DFT results

formula & symmetry & case & functional & remark & result & experiment \\
\hline
DyCu4In & F-43m & - & PBEsol & - & unit-cell edge length a 7.128 angstrom & - \\
K4Re2OCl10 & Fmmm & - & PBEsol & not the ground state & unit-cell edge length a 9.893 angstrom; lattice constant b 9.918 angstrom; c 17.59 angstrom & - \\
CrRbCl₃ & C2/c & - & HSE06 & not the ground state & unit-cell edge length a 12.44 angstrom; lattice constant b 7.135 angstrom; c 12.98 angstrom & - \\
In₂SiS₃ & P1̄ & - & rVV10 & - & unit-cell edge length a 6.481 angstrom; lattice constant b 6.710 angstrom; c 8.291 angstrom & - \\
W₂AgErO₈ & C2/m & - & PBEsol & - & unit-cell edge length a 9.814 angstrom; lattice constant b 10.69 angstrom; c 7.141 angstrom & a = 9.86, b = 10.67, c = 7.2 Å (diffraction, on the paper's own axes) \\
MgSi₂O₅ & Cmcm & - & HSE06 & - & unit-cell edge length a 3.189 angstrom; lattice constant b 9.889 angstrom; c 9.593 angstrom; mass density 3.523 g/cm3; average nearest-neighbour interatomic distance 1.730 angstrom; shortest interatomic distance 1.661 angstrom & - \\
Ba2AgCu & R3m & - & r2SCAN & - & unit-cell edge length a 4.637 angstrom; c 25.12 angstrom; mass density 4.749 g/cm3; average nearest-neighbour interatomic distance 3.042 angstrom; shortest interatomic distance 2.677 angstrom & - \\
Ag3Cu2Al2 & R3m & Ni substituting for Cu (next to 6 Ag and 6 Cu), 1 in 8 & r2SCAN & - & unit-cell edge length a 2.827 angstrom; c 45.83 angstrom; mean dopant–neighbour distance over the 12 closest atoms 2.761 angstrom; relative variation of the volume per atom -0.355 % & - \\
Sn₂HfS₆ & P3̄m1 & Br atom occupying a S lattice site (site 1 of 3), 1/24 substitution & r2SCAN+D3(BJ) & - & unit-cell edge length a 3.659 angstrom; c 17.90 angstrom; mean dopant–neighbour distance over the 3 closest atoms 2.843 angstrom; relative variation of the volume per atom 1.400 % & - \\
Zr₃Hf₄C₂N₅ & Cm & - & r2SCAN & - & unit-cell edge length a 5.623 angstrom; lattice constant b 3.246 angstrom; c 18.61 angstrom & - \\
Au₄Si & - & (110) thin film, ~8 Å thick & PBEsol & - & unit-cell edge length a 5.527 angstrom; lattice constant b 7.966 angstrom; average nearest-neighbour interatomic distance 2.422 angstrom; vertical distance between the top and bottom atoms 6.820 angstrom & - \\
Ga₂La₅ & C2/c & - & PBEsol & - & unit-cell edge length a 16.02 angstrom; lattice constant b 5.806 angstrom; c 8.729 angstrom; mass density 6.856 g/cm3; average nearest-neighbour interatomic distance 3.119 angstrom; lattice angle β of the conventional cell 95.62 deg & - \\
chalcopyrite ZnGeP₂ & - & Pb atom occupying a Zn lattice site, 1/8 substitution & r2SCAN & - & unit-cell edge length a 5.522 angstrom; c 10.82 angstrom; mean dopant–neighbour distance over the 4 closest atoms 2.706 angstrom; relative variation of the volume per atom 3.569 % & - \\
SrPt2Si & P3212 & La substituting for Sr, 1 in 9 & r2SCAN & - & unit-cell edge length a 6.167 angstrom; c 7.373 angstrom; mean dopant–neighbour distance over the 20 closest atoms 3.519 angstrom; relative variation of the volume per atom -0.053 % & - \\
MoNb₁₄Ta & P4/mmm & - & r2SCAN & - & unit-cell edge length a 6.583 angstrom; c 6.578 angstrom & - \\
NbRhNi & Amm2 & - & r2SCAN & - & unit-cell edge length a 3.894 angstrom; lattice constant b 3.589 angstrom; c 12.05 angstrom & - \\
Rb2Cd2OS2 & P-1 & - & HSE06 & - & unit-cell edge length a 13.09 angstrom; lattice constant b 4.182 angstrom; c 7.744 angstrom; mass density 4.379 g/cm3; average nearest-neighbour interatomic distance 2.490 angstrom; mean S–neighbor distance (3 nearest neighbors) 2.610 angstrom & - \\
MnFrBr₃ & P6₃/mmc & - & r2SCAN & not the ground state & unit-cell edge length a 7.778 angstrom; c 6.542 angstrom & - \\
InRhLa & P6̄2m & - & r2SCAN & - & unit-cell edge length a 7.648 angstrom; c 4.130 angstrom; mass density 8.493 g/cm3; average nearest-neighbour interatomic distance 2.924 angstrom; shortest interatomic distance 2.785 angstrom & a = 7.61, c = 4.129 Å (Fe2P type) \\
6R-TaS₂ & R3m & Ni atom occupying a Ta lattice site (site 2 of 2), 1/8 substitution & r2SCAN+D3(BJ) & - & unit-cell edge length a 3.320 angstrom; c 35.95 angstrom; mean dopant–neighbour distance over the 6 closest atoms 2.437 angstrom; relative variation of the volume per atom -0.779 % & - \\
Mn₂GeBr₆ & C2/m & Te atom occupying a Br lattice site (next to 2 Ge and 1 Mn), 1/24 substitution & r2SCAN+rVV10 & - & unit-cell edge length a 16.67 angstrom; lattice constant b 3.899 angstrom; c 7.840 angstrom; mean dopant–neighbour distance over the 3 closest atoms 2.769 angstrom; relative variation of the volume per atom 0.532 % & - \\
SnSi6C2Ge5 & P1 & - & r2SCAN & - & unit-cell edge length a 3.702 angstrom; lattice constant b 6.497 angstrom; c 11.15 angstrom & - \\
beta1-Ni₃Si & - & - & r2SCAN & - & unit-cell edge length a 3.465 angstrom & a = 3.504 Å \\
CuMgCa & P31m & - & r2SCAN & - & unit-cell edge length a 7.465 angstrom; c 4.229 angstrom & - \\